Simulation summary

Formula, Space group, Case, experiment, Theory, Remark, Result
V2Mn, I4/mmm, -1% biaxial strain in the (110) plane, -, DFT (r2SCAN), -, cell volume per atom 12 Å³ per atom
VWAuPt, Pmmm, fixed VWRhPt cell, -, DFT-PBEsol, doubtful: a reported test of magnetic order or of stability may not show what is said of it, bulk resistivity at room temperature 28 μΩ·cm
Ca₃CuSn₂, P4/mmm, -, -, hybrid DFT (HSE06), -, calculated energy band gap 0.0 eV
AuAlTe₂, R3̄m, -, -, DFT (r2SCAN), -, min. optical phonon freq. at Γ (imag. as negative) 48.41 cm^-1; average electronic part of the relative permittivity 8.991; zero-frequency electronic refractive index (directional average) 2.998
In3YSb2Te6, Cm, -, -, hybrid DFT (HSE06), -, cell volume per atom 34 Å³ per atom
sulfur, P4₂/mnm, -, -, rMGGAC, -, DOS within ~0.2 eV of EF 0.524 states/eV per atom; Fermi velocity averaged over the Fermi surface 5.311 10⁵ m/s
Pd5Ag3, Cmmm, +0.8% uniaxial strain along [010], -, EAM (force field), -, min. optical phonon freq. at Γ (imag. as negative) 79.84 cm^-1
Sc4CuRuAg4, Cmmm, -, -, DFT (LDA), -, DOS within ~0.4 eV of EF 0.566 states/eV per atom
LiLaSe₂, P3̄m1, -, -, DFT-PBEsol, -, Debye temperature from elastic constants 209.5 K
RbLi₂InCl₆, R3̄, -, -, DD-r²SCANH, -, calculated energy band gap 7.7 eV
Sc4ZrN4, I4/m, -, -, SevenNet-0 (machine-learned potential), -, formation energy from the elements -1.7 eV per atom
ordered Ba₀.₅Sr₀.₅Ge₂Sb₂, P2/m, -, -, vdW-DF3-opt1, "doubtful: differences from other cells or methods may come from unequal k-meshes, smearings or other settings; without LO-TO splitting", highest optical phonon frequency at Γ 175 cm^-1
CuSbSe, Pnma, -, -, DFT (r2SCAN), -, min. optical phonon freq. at Γ (imag. as negative) 30.35 cm^-1; average lattice thermal conductivity at 300 K 5.702 W/mK; directionally averaged lattice thermal conductivity at 300 K without isotope scattering 5.738 W/mK
Ba2SrMn2O8, R-3m, -, -, optB88-vdW, -, magnetic moment 0.3 μ_B/atom
ReNbB₂, Amm2, -, -, DFT-PBEsol, -, transverse wave speed cT in a polycrystalline solid 3.848 km s⁻¹; Debye temperature from elastic constants 583.1 K
KGaSe₂, I4̄2d, -, -, DFT (LDA), -, min. optical phonon freq. at Γ (imag. as negative) 45.97 cm^-1
ZrTe, P4/nmm, -, ZrTe (P-6m2): volume = 23.68 Å³/atom (diffraction), DFT-PBEsol, -, cell volume per atom 24 Å³ per atom
Ti₆Sn₂O, P3̄m1, -, -, PBEsol+DMFT, -, largest lasting magnetic moment of any d shell in the paramagnetic regime 0.279 μB; largest equal-time local magnetic moment of any d shell 1.667 μB; quasi-particle mass in units of the bare band mass 1.346
HfZrH4, P4/mmm, -, -, DFT (r2SCAN), -, cell volume per atom 9 Å³ per atom
LaYMn₂Co₂P₄, C222, -, -, DFT (r2SCAN), -, density 6.384 g/cm³; mean nearest-neighbor separation 2.372 Å; cell parameter a 5.384 Å; lattice constant b 10.39 Å; c lattice constant 5.388 Å; average distance from the Co site to its 4 nearest neighbors 2.197 Å
MgZnHgO₃, P2/m, -, -, DFT (LDA), doubtful, hole conductivity effective mass (directional harmonic mean) 1.137 mₑ
MnRu₂As, Fm3̄m, -, -, hybrid DFT (HSE06), -, min. optical phonon freq. at Γ (imag. as negative) 180.7 cm^-1
Ti₃Mo₃Ge₂Si, P6̄2m, uniaxial strain ∥ [0001]: -2%, -, DFT (LDA), -, DOS within ~0.2 eV of EF 0.792 states/eV per atom
tin dioxide, Ibam, -, SnO2 (P42/mnm): band gap = 3.5 eV (approximate), DFT (r2SCAN), -, calculated energy band gap 2.1 eV